At the DFT-HSE06 level, Ag3Sb (space group Pmmn) shows a cell volume per atom of 19.7 Å^3/atom. Measurements on it find a volume of 19.03 Å³/atom (diffraction). At the WC level, KLiS (space group P-6m2) shows an electron effective mass m* of 0.34 mₑ. According to DFT-r2SCAN, MgSbAs (space group Pna21) (remark: doubtful) has an ε∞ (isotropic average) of 9.002 and a long-wavelength index of refraction (isotropic average) of 3.000. According to HISS, In2C (space group P63/mmc) (remark: doubtful) has a computed energy gap of 0.38 eV. At the PET-OMat-S (machine-learned potential) level, PtIn4 (space group Pm-3m) shows a min. optical phonon freq. at Γ (imag. as negative) of -31.30 1/cm. According to HISS, Rb2NbSeI2Br3 (space group Fmm2) has a cell volume per atom of 36.6 Å^3/atom. According to DFT-r2SCAN, ordered Ga0.5Al0.5Bi (space group I-42d) has a cell volume per atom of 32.2 Å^3/atom. At the DFT-r2SCAN level, ordered Ga0.5Al0.5AsSb2 (space group Cm) shows a density of states within about 0.2 eV of the Fermi energy of 0.193 states/eV per atom. At the DFT-HSE06 level, Al2Se3 (space group Cc) (biaxially strained by -1% in the (001) plane) shows a computed minimum direct band gap of 2.936 eV, a strain energy per atom of 1.000 meV atom⁻¹ and a mean biaxial stress (tension positive) of -0.651 GPa. When unstrained Al2Se3 (α, monoclinic, Cc) is measured, the band gap is 3.1 eV. At the DFT-r2SCAN level, LuScV2O8 (space group I-4) shows a computed energy gap of 2.84 eV. At the mBEEF level, InAlGa2As4 (space group Amm2) shows a mixing enthalpy with respect to Amm2 InAl3As4 and Amm2 InGa3As4 of 3.095 meV atom⁻¹. According to rVV10, NiPTe (space group P3m1) has a density of states within about 0.4 eV of the Fermi energy of 0.500 states/eV per atom. According to DFT-r2SCAN, Ir6Zn3Al2Ga (space group Immm) ([001]–[010] shear strain: +1.2%) has an average nearest-neighbor distance of 2.578 Å, a minimum first-shell distance around Zn of 2.571 Å and a largest Zn–ligand distance in the first coordination shell of 2.626 Å. According to DFT-PBEsol, ordered Mg0.75Zn0.25S0.5Se0.25Te0.25 (space group Pm) has a total (electronic + ionic) dielectric constant of 8.2. At the DFT-PBEsol level, Li2AgAuSnS4 (space group I222) (remark: doubtful) shows a directionally averaged hole effective mass (harmonic mean) of 0.925 mₑ. At the DFT-r2SCAN level, LiAgAl2Se4 (space group I-42m) shows a formation energy from the elements of -0.98 eV per atom. At the DFT-HSE06 level, Fr4ZnAsP (space group R3m) shows a computed energy gap of 0.81 eV. According to bond-order (force field), ordered Cd0.4Zn0.6Te (space group I-4m2) ([100]–[001] shear strain: +3.6%) has a min. optical phonon freq. at Γ (imag. as negative) of 43.83 1/cm. At the rSCAN level, Y4AgCd (space group P4/mmm) (remark: doubtful: it includes the strain energy of another functional's geometry) shows a formation energy from the elements of -0.22 eV per atom. According to DFT-r2SCAN, Ca3Se2Te (space group P-3m1) (at 3 GPa) has a unit cell dimension a of 4.223 Å, a c of 10.38 Å, a volumetric mass density of 4.204 g/cm³, an average nearest-neighbor distance of 2.967 Å, a minimum first-shell distance around Ca of 2.943 Å and a largest Ca–ligand distance in the first coordination shell of 3.083 Å. According to DFT-PBEsol, CuNbO3 (space group C2/m) (biaxially strained by +2.4% in the (001) plane) (remark: without LO-TO splitting) has a highest Γ-point phonon frequency of 888 1/cm. According to DFT-PBEsol, Rb2Na2Mg3ZnAs4 (space group Fmm2) (remark: doubtful) has a total (electronic + ionic) dielectric constant of 15.4. According to HSEsol, Mg2ZnO3 (space group C2/c) has a computed minimum direct band gap of 4.791 eV. According to HSEsol, LaTi2Ga2 (space group I4/mmm) (same cell size and shape as LaSc2Ga2) has a magnetic moment per atom of 0.59 μ_B/atom.